Calculated properties

Formula, Space group, Case, Theory, Remark, Result, lab value
ordered Ga0.8Al0.2P0.4As0.6, "R3m, rhombohedral", -, DFT-HSE06, -, computed minimum vertical band gap 1.893 eV, -
scheelite-type SrMoO4, I41/a, "+4.5% biaxial strain in the (100) plane, other dimensions held", DFT-r2SCAN, -, computed minimum vertical band gap 4.170 eV, -
half-Heusler LiMgSb, "F-43m, cubic", lattice fixed to that of LiMgBi, PBE0@PBE, -, computed minimum vertical band gap 2.778 eV, -
ordered SrS0.5Te0.5, "R-3m, rhombohedral", lattice fixed to that of Ba2STe, DD-r2SCANH, -, computed minimum vertical band gap 3.462 eV, -
Cd7S2Se2Te3, R3m, on the lattice of Hg7S2Se2Te3, DFT-HSE06, -, computed minimum vertical band gap 0.833 eV, -
Pb4CdSTe4, "R-3m, rhombohedral", under 2 GPa, DFT-PBEsol, -, computed minimum vertical band gap 0.506 eV, -
Li2SiSe3, "Imm2, orthorhombic", -, AM05, -, computed minimum vertical band gap 0.920 eV, -
Ga5AlAs2Sb4, "P3m1, trigonal", -, TASK, -, computed minimum vertical band gap 0.186 eV, -
SrZn2F6, "P-31m, trigonal", -2% strain applied along the [1-100] axis, DFT-HSE06, -, computed minimum vertical band gap 7.336 eV, -
HfZr2SiO8, "I-42m, tetragonal", under 15 GPa, DFT-HSE06, -, computed minimum vertical band gap 6.343 eV, -
LuAlTa2O8, "Imm2, orthorhombic", -, HSE12, -, computed minimum vertical band gap 4.914 eV, -
TaFe2Al, Fm-3m, on the lattice of VFe2Al, DFT-HSE06, -, computed minimum vertical band gap 1.520 eV; largest single-site spin moment (m_max) 0.000 μ_B, -
Ba2Zn2AsSbF2, "P4mm, tetragonal", -, r2SCANh, -, computed minimum vertical band gap 0.649 eV, -
ordered Mg0.75Zn0.25Se0.25Te0.75, "Cm, monoclinic", biaxially strained by -1.5% in the (100) plane, DSH, -, computed minimum vertical band gap 3.122 eV, -
Ca2SeS2, C2/m, -, DFT-HSE06, -, computed minimum vertical band gap 1.846 eV, -
ZrSe2, R-3m, at 3 GPa, HSE06+D3(BJ), -, computed minimum vertical band gap 1.649 eV, ZrSe2 (P-3m1) at ambient pressure: smallest direct gap 1.61 eV
2H-ZnS, -, -4.5% strain applied along the [1-100] axis, M05-2X, -, computed minimum vertical band gap 5.699 eV, "unstrained ZnS (2H, P63mc): band gap 3.89 eV"
AgTaO3, "C2/m, monoclinic", "under biaxial strain of +1.6% in the (010) plane, other dimensions fixed", TASK, -, computed minimum vertical band gap 2.741 eV, -
Cs2NaInCl6, "Fm-3m, cubic", -, DFT-HSE06, -, computed minimum vertical band gap 4.539 eV, "optical gap 4.9 eV (powder, UV-vis absorption)"
ordered In0.2Al0.8Sb, "I-4m2, tetragonal", -, DFT-HSE06, -, computed minimum vertical band gap 1.689 eV, -
CsIn4I5, "I4/m, tetragonal", -, DFT-PBEsol, -, computed minimum vertical band gap 1.605 eV, -
RbZnP, "P63/mmc, hexagonal", -, TM, -, computed minimum vertical band gap 0.812 eV, -
Ca2AuN, "R3m, rhombohedral", -, evGW0@r2SCAN, -, computed minimum vertical band gap 0.981 eV, -
Ca3Al2Te6, R3, -, DFT-HSE06, -, computed minimum vertical band gap 1.504 eV, -
ordered Sc0.75In0.25N, "P4/mmm, tetragonal", +0.5% strain applied along the [001] axis, HSEsol, -, computed minimum vertical band gap 1.302 eV, -
Ga3Al2N5, I-4m2, at 4 GPa, DFT-r2SCAN, -, computed minimum vertical band gap 3.079 eV, "Al0.4Ga0.6N (alloy, wurtzite, P63mc): band gap 4.22 eV (film, 295 K, optical transmission)"
ordered Sn0.25Ge0.125Si0.625, "P3m1, trigonal", -, DFT-HSE06, doubtful, computed minimum vertical band gap 0.231 eV, -
Zn2SCl2, "P-3m1, trigonal", -, rVV10, -, computed minimum vertical band gap 1.848 eV, -
LiTiRuSb, "F-43m, cubic", -, M08-SO, -, computed minimum vertical band gap 4.514 eV, -
Na2ZnSiS4, I-4, -, DFT-HSE06, -, computed minimum vertical band gap 4.445 eV, -
tetragonal CsN3, I4/mcm, -, DFT-HSE06, -, computed minimum vertical band gap 5.447 eV, -
ordered TiPdGe0.5Si0.5, "R3m, rhombohedral", biaxially strained by +2.4% in the (0001) plane, DFT-r2SCAN, -, computed minimum vertical band gap 1.251 eV, -